First-principles data

MACE-MPA-0 (machine-learned potential) predicts that In3YGe4O14 (space group R-3m, #166) (remark: without LO-TO splitting) has a highest phonon wavenumber at q = 0 (without LO–TO splitting) of 742 cm^-1. vdW-DF gives GeH8 (space group I-4m2) (at 1 GPa) a V/N of 11.5 A^3/atom. LDA gives γ-MoC (space group P-6m2, #187) a density of states N(E) averaged over approximately E_F ± 0.2 eV of 0.209 states/eV per atom and a ⟨v_F⟩ of 5.801 10⁵ m/s. PBEsol predicts that wurtzite AlN (space group P63mc) (+1.5% shear strain between [1-100] and [11-20]) has a calculated band gap E_g of 4.11 eV. In the lab, unstrained AlN (hexagonal, P63mc) shows a band gap of 6.0 eV. r2SCAN predicts that Ag6CaGe2 (space group P4/mmm, #123) has a density of states N(E) averaged over approximately E_F ± 0.2 eV of 0.263 states/eV per atom. HSE12s gives WFeSr2O6 (space group Fm-3m, #225) (ferromagnetic) (remark: doubtful: the run may have ended in a false, metastable or unconverged electronic or spin state) a largest local magnetic moment (spin contribution) of 0.000 μ_B. Experiment gives WFeSr2O6 (P21/c) an ordered moment of 3.86 μB (for Fe, 10 K, neutron powder diffraction). LDA predicts that Ge5MoRh4 (space group P4/mmm, #123) has an E_form of -0.29 eV atom⁻¹. r2SCAN predicts that NiCu2Co2 (space group P1, #1) has a density of states N(E) averaged over approximately E_F ± 0.4 eV of 0.731 states/eV per atom, a spin polarisation in the vicinity of the Fermi level of -62.39 %, a largest local magnetic moment (spin contribution) of 2.015 μ_B and a ΔE relative to the C2/m configuration of 1.060 meV atom⁻¹.